Q: What does DFT (LDA) give for a (11-20)-oriented surface of Sn2CGe (#160) (film 7.7 angstroms in thickness)?
A: The IP is 4.45 eV.

Q: What does DFT-PBEsol give for a (001)-oriented surface of Ni2Pd (#15) (film 6.3 angstroms in thickness)?
A: The net magnetization is 0.61 μB/atom.

Q: What does PBE+D3(BJ) give for SnSSe (#8)?
A: The unit cell dimension a is 24.45 Å, the b-axis length is 3.753 Å and the unit cell dimension c is 6.492 Å.

Q: What does PBEsol+D3(BJ) give for a (10-10)-oriented surface of AlCd (#166) (film 5.1 angstroms in thickness) (remark: doubtful)?
A: The electronic DOS in a window of about ±0.2 eV centered on the Fermi energy is 0.274 states/eV per atom.

Q: What does rVV10 give for B2NP (R3m) (remark: doubtful: it includes the strain energy of another functional's geometry)?
A: The formation energy from the elements is -0.28 eV per atom.

Q: What does PW91 give for Heusler InMnNi2?
A: The electronic DOS in a window of about ±0.2 eV centered on the Fermi energy is 0.688 states/eV per atom, the average electron speed at the Fermi level is 4.660 10⁵ m/s, the spin polarization near the Fermi level is -34.50 % and the largest on-site spin moment is 3.495 μB.
Experimentally, InMnNi2 (Fm-3m) has an ordered moment of 3.7 μB (for Mn, 15 K, XMCD).

Q: What does DFT-PBE give for a (010)-oriented surface of AlSc3Y2N6 (#12) (film 4.9 angstroms in thickness)?
A: The avg. NN distance rNN is 2.169 Å, the film thickness (nucleus to nucleus) is 3.267 Å and the smallest interatomic separation is 2.104 Å.

Task: estimate the DFT-PBEsol result for antifluorite potassium hexachlorostannate(IV).
Answer: average electronic part of the relative permittivity 2.970, long-wavelength refractive index n∞ averaged over polarisation directions 1.724 and refractive index difference ne − no 0.000
In the lab, K2SnCl6 (Fm-3m) shows a refractive index of 1.6574 (I1_1 type, at 589 nm).

Q: What does MACE-MPA-0 (machine-learned potential) give for a neutral Al-site vacancy in ordered Al0.5Ga0.5F3 (#123) (32-atom supercell, referenced to the pure elements)?
A: The defect formation energy is 17.45 eV.

Q: What does GFN1-xTB (tight binding) give for InAl3P3As (Cm)?
A: The cell volume per atom is 22.6 Å³ per atom.

Task: estimate the vdW-DF result for O substituting for N in CrN (I4/mmm) (1 in 16).
Answer: total spin magnetic moment of the cell 0.103 μB and largest on-site spin moment 2.248 μB

Q: What does DFT-PBE give for a S atom occupying a N lattice site (site 4 of 4) in alpha-trisilicon tetranitride (site fraction 1/16) (remark: doubtful)?
A: The substitution energy E_sub is 4.78 eV.

Q: What does r²SCAN+rVV10 give for a two-dimensional structure of TiZrP2Cl2 (#6) (2 ML) (remark: doubtful)?
A: The IP is 6.72 eV.

Task: estimate the PET-OMat-S+D3(BJ) (machine-learned potential) result for a Ge atom occupying a Bi lattice site (next to 1 Se and 5 Te) in BiSbSeTe2 (#1) (site fraction 1/6).
Answer: substitution energy E_sub 0.29 eV

Q: What does DFT (LDA) give for Au2Cu (#15) (remark: doubtful: it includes the strain energy of another functional's geometry)?
A: The formation energy from the elements is 0.02 eV per atom.

Task: estimate the DFT-r2SCAN result for an Al atom occupying a Sn lattice site in SnSi5C6 (#8) (site fraction 1/4).
Answer: computed max. energy gap near EF 1.197 eV and computed occupied-unoccupied gap 0.000 eV

Task: estimate the revTPSS result for Mo2VHf (#10).
Answer: electronic DOS in a window of about ±0.4 eV centered on the Fermi energy 1.013 states/eV per atom

Task: estimate the DFT-PBE result for Sb4Se3Te3 (C2/m).
Answer: unit cell dimension a 21.11 Å, b-axis length 4.212 Å, unit cell dimension c 7.230 Å, crystallographic density Dx 5.744 g/cm^3, avg. NN distance rNN 2.897 Å and conventional unit cell angle β 95.59 deg

Q: What does SevenNet-l3i5+D3(BJ) (machine-learned potential) give for a Fe atom occupying a Co lattice site in SnCoNb (#119) (-1.5% biaxial strain in the (001) plane, 1/8 doping)?
A: The substitution energy E_sub is 0.51 eV.

Task: estimate the DFT-r2SCAN result for the (100) surface of ZrTiO4 (Pmn21) (7.8 Å film).
Answer: IP 7.67 eV

Task: estimate the DFT-PBE result for a (11-20)-oriented surface of calcium subnitride (#166) (film 5.3 angstroms in thickness).
Answer: surface formation energy 1.08 J/m²

Task: estimate the GFN1-xTB (tight binding) result for ordered In0.75Ga0.25N (#8).
Answer: cell volume per atom 16.1 Å³ per atom

Q: What does DFT-HSE06 give for a neutral Cd-on-Te antisite defect in cadmium(II) telluride (32 atoms/cell)?
A: The largest on-site spin moment is 0.161 μB.

Task: estimate the DFT-r2SCAN result for Li4TaBiNbVO12 (R3) (remark: doubtful: it includes the strain energy of another functional's geometry).
Answer: formation energy from the elements -2.41 eV per atom